Simulation summary

According to HLE17, Ga3Al3P4As2 (space group P3m1, #156) has an electron effective mass m* of 0.15 m₀.
At the DFT (r2SCAN) level, Ni2Ag2In5Bi (space group P3m1, #156) (-1.5% (0001) biaxial strain) (remark: doubtful) shows an E_strain of 3.782 meV/atom.
Experiment gives PtTe2 (P-3m1) a formation enthalpy of -81 kJ/mol (powder, 298.15 K, calorimetry). According to r²SCAN+rVV10, platinum ditelluride (PtTe2) (space group P63mc, #186) (remark: doubtful: two programs disagree under rev-vdW-DF2) has a ΔEf of -0.42 eV atom⁻¹.
According to DFT (LDA), InBAsSb (space group P4/mmm) has a volume of 19.5 A^3/atom.
At the DFT (PBEsol) level, Ba2PH (space group P4/nmm, #129) shows a bulk modulus K of 38 GPa.
At the rev-vdW-DF2 level, MnPdSeS3 (space group Cm, #8) shows an average Pd-site bond length (6 nearest neighbors) of 2.428 Å.
According to DFT (PBEsol), LiBa2AuAs2 (space group P-6m2, #187) has a density of 6.602 g/cc, a mean nearest-neighbour distance of 2.891 Å, a lattice parameter a of 4.543 Å, a unit-cell edge length c of 8.842 Å and an average Au-site bond length (3 nearest neighbors) of 2.623 Å.
At the DFT (LDA) level, delafossite copper(I) aluminate (space group R-3m, #166) (uniaxially strained by -2% along [0001]) shows an electron effective mass m* of 0.78 m₀.
According to DFT (r2SCAN), Cu5Al4 (space group I4/mmm, #139) has a lattice parameter a of 7.864 Å, a unit-cell edge length c of 3.747 Å, a density of 6.101 g/cc and a mean nearest-neighbour distance of 2.540 Å.
According to DFT (PBEsol), Li2HAsS4 (space group P1, #1) (cell parameters taken from Li2HPS4) (remark: doubtful) has a reciprocal of the direction-averaged inverse hole effective mass of 1.590 m₀.
At the hybrid DFT (HSE06) level, MnSeO4 (space group Cmcm) shows a calculated bandgap energy of 2.77 eV.
At the DFT (r2SCAN) level, Sc2SbSe (space group R-3m, #166) shows a Debye characteristic temperature from elastic data of 347.8 K.